{"formula": "DyAu2Si", "sg": "Pnma", "xc": "r²SCAN", "formation energy per atom [eV/atom]": -0.68}
{"formula": "Ba2Sb", "sg": "P4/nmm, no. 129", "xc": "r²SCAN", "formation energy per atom [eV/atom]": -1.08}
{"formula": "MnF3", "sg": "Imma, no. 74", "xc": "r2SCAN+U", "formation energy per atom [eV/atom]": -2.75, "measured": "MnF3 (C2/c): formation enthalpy = -1071 kJ/mol, or -2.775 eV/atom (298.15 K)"}
{"formula": "Ba3Tc3As2O12", "sg": "P31m, no. 157", "xc": "r²SCAN", "formation energy per atom [eV/atom]": -2.04}
{"formula": "Cu3SiBS5", "sg": "P1, no. 1", "xc": "r2SCAN+rVV10", "formation energy per atom [eV/atom]": -0.50}
{"formula": "SrAg3In2", "sg": "P6/mmm", "case": "no spin", "xc": "r²SCAN", "formation energy per atom [eV/atom]": -0.26}
{"formula": "AgBiOS", "sg": "Pcca, no. 54", "xc": "r2SCAN+rVV10", "formation energy per atom [eV/atom]": -0.76}
{"formula": "KIr4ZnGaP2", "sg": "P4/mmm, no. 123", "case": "spin polarization neglected", "xc": "r²SCAN", "formation energy per atom [eV/atom]": -0.52}
{"formula": "LiNiCoF6", "sg": "Cmmm, no. 65", "xc": "r2SCAN+U", "formation energy per atom [eV/atom]": -2.44}
{"formula": "Li3NbO4", "sg": "I-42m, no. 121", "xc": "HSE", "formation energy per atom [eV/atom]": -2.47}
{"formula": "RbCuZn3S4", "sg": "R3m, no. 160", "xc": "HSEsol", "formation energy per atom [eV/atom]": -0.91}
{"formula": "Tl2SnTe2", "sg": "P1, no. 1", "case": "spin polarization neglected", "xc": "r2SCAN+rVV10", "formation energy per atom [eV/atom]": -0.30}
{"formula": "LiBiO2", "sg": "Fdd2, no. 43", "xc": "r2SCAN+rVV10", "formation energy per atom [eV/atom]": -1.49}
{"formula": "CrNiRh", "sg": "Ama2, no. 40", "xc": "r²SCAN", "formation energy per atom [eV/atom]": -0.03}
{"formula": "Li7Pb2", "sg": "P-3m1, no. 164", "xc": "GGA-PBE", "formation energy per atom [eV/atom]": -0.32}
{"formula": "AcSbP", "sg": "P4/nmm, no. 129", "xc": "r²SCAN", "formation energy per atom [eV/atom]": -0.93}
{"formula": "Fe2Ni3Si", "sg": "R-3m, no. 166", "xc": "r²SCAN", "formation energy per atom [eV/atom]": -0.21}
{"formula": "SrAcCuH6", "sg": "Cm, no. 8", "xc": "r2SCANh", "formation energy per atom [eV/atom]": -0.53}
{"formula": "LaThPS3", "sg": "P21/m", "xc": "r²SCAN", "formation energy per atom [eV/atom]": -2.05}
{"formula": "Ba2BiNbO6", "sg": "R-3, no. 148", "xc": "HSE", "formation energy per atom [eV/atom]": -2.50}
{"formula": "LaGa2", "sg": "P6/mmm, no. 191", "xc": "r²SCAN", "formation energy per atom [eV/atom]": -0.82, "measured": "formation enthalpy = -208 kJ/mol, or -0.717 eV per atom (give or take 0.025, by direct synthesis calorimetry)"}
{"formula": "NbO2", "sg": "P2_1/c, no. 14", "case": "spin polarization neglected", "xc": "r2SCAN+rVV10", "formation energy per atom [eV/atom]": -2.79, "measured": "NbO2 (I41/a): formation enthalpy = -796.2 kJ/mol, or -2.751 eV/atom (298 K)"}
{"formula": "Hf3Zr3N", "sg": "R3, no. 146", "xc": "r²SCAN", "formation energy per atom [eV/atom]": -0.60}
{"formula": "Ta5WTe4", "sg": "C2/m, no. 12", "case": "spin polarization neglected", "xc": "r2SCAN+rVV10", "formation energy per atom [eV/atom]": -0.26}
{"formula": "Rb2NiF5", "sg": "P4/mmm, no. 123", "xc": "r2SCAN+U", "formation energy per atom [eV/atom]": -2.57}
{"formula": "Zr2FeAl3", "sg": "Pmna, no. 53", "xc": "r²SCAN", "formation energy per atom [eV/atom]": -0.52}
{"formula": "BaAg2O2", "sg": "I4_1/amd, no. 141", "xc": "HSE", "formation energy per atom [eV/atom]": -1.13}
{"formula": "CdZnTe2", "sg": "P-4m2, no. 115", "xc": "HSEsol", "formation energy per atom [eV/atom]": -0.55}
{"formula": "Mg2CoWO6", "sg": "R3, no. 146", "xc": "r2SCAN+U", "formation energy per atom [eV/atom]": -2.39}
{"formula": "ThHO", "sg": "F-43m, no. 216", "xc": "GGA-PBE", "formation energy per atom [eV/atom]": -2.04}
{"formula": "TcClF3", "sg": "P-4c2, no. 116", "xc": "r²SCAN", "formation energy per atom [eV/atom]": -2.00}
{"formula": "Cs2Cd3Sn2", "sg": "R-3m, no. 166", "case": "spin polarization neglected", "xc": "r²SCAN", "formation energy per atom [eV/atom]": -0.16}